Simulation summary

Within GGA-PBEsol, ZnCo3Mn5Ti3 [P3m1] is found to have an average volume per atom of 11.9 Å³/atom.
In4Sc5Ge [P4/mmm] was studied in r²SCAN, where its average volume per atom equals 21.7 Å³/atom.
Within r²SCAN+rVV10, AlB2N2As [Fmm2] is found to have a lattice parameter a of 6.090 Å, a unit-cell parameter b of 9.532 Å, a unit-cell edge length c of 4.901 Å, a theoretical density of 3.538 g/cm3 and a mean nearest-neighbour (NN) spacing of 1.615 Å.
Within TASK, NaCl-type stannous telluride (-2.4% uniaxial deformation along [001]) is found to have a calculated energy band gap of 0.29 eV. When unstrained SnTe (Fm-3m) is measured, the band gap is 0.2 eV.
BaCo6As2 [P4/mmm] (+1.6% biaxial strain in the (001) plane) was studied in SevenNet-0 (machine-learned potential), where its average volume per atom equals 15.7 Å³/atom.
Cd5SSeTe3 [R3m] ((0001) biaxial strain, ε = +4.5%) was studied in HSE, where its lattice parameter a equals 4.686 Å, its unit-cell edge length c equals 53.18 Å, its theoretical density equals 5.201 g/cm3, its mean nearest-neighbour (NN) spacing equals 2.739 Å, its minimum first-shell coordination distance d_min of Te equals 2.835 Å and its maximum first-shell Te–neighbour separation r_max equals 2.857 Å.
MgZr4In5 [P4/mmm] was studied in r²SCAN, where its average volume per atom equals 22.0 Å³/atom.
PdAu2Zn5 [I4/mmm] (at 8 GPa) was studied in LDA, where its density of states N(E) averaged over approximately EF ± 0.2 eV equals 0.204 states/eV per atom.
MnRh2S4 [Fd-3m] was studied in r²SCAN, where its formation energy per atom equals -0.78 eV/atom.
FeSrBa2O6 [I4/m] was studied in r²SCAN, where its formation energy per atom equals -2.32 eV/atom.
Within evGW0@r²SCAN, Mg4ZnS5 [R3m] is found to have a calculated energy band gap of 4.68 eV.
Within GGA-PBEsol, Ge9Sn [I-4] ((001) biaxial strain, ε = +0.8%) is found to have a density of states N(E) averaged over approximately EF ± 0.2 eV of 0.020 states/eV per atom, an E(ε) − E(0) of 1.017 meV/atom and an avg. in-plane stress (+ = tension) of 0.889 GPa.
TiPt5P [P4/mmm] was studied in r²SCAN, where its density of states N(E) averaged over approximately EF ± 0.2 eV equals 0.570 states/eV per atom.
Within r²SCAN+rVV10, Ta2NaKO6 [Amm2] (remark: doubtful) is found to have a hole conductivity effective mass (directional harmonic mean) of 1.470 m_e.
Within PET-OMat-S (machine-learned potential), Al2Ni5Fe [I4/mmm] is found to have an isotropic shear modulus μ (Hill approximation) of 75.05 GPa, a Hill Young's modulus EH of 195.5 GPa, a single-crystal elastic constant C11 of 276.8 GPa, a single-crystal elastic constant C12 of 61.31 GPa, a single-crystal elastic constant C13 of 147.9 GPa and a single-crystal elastic constant C33 of 225.6 GPa.
SnRhHfLi [F-43m] was studied in GGA-PBEsol, where its theoretical density equals 10.47 g/cm3, its mean nearest-neighbour (NN) spacing equals 2.758 Å, its lattice parameter a equals 6.368 Å and its mean Hf-site bond distance (CN = 8) equals 2.758 Å.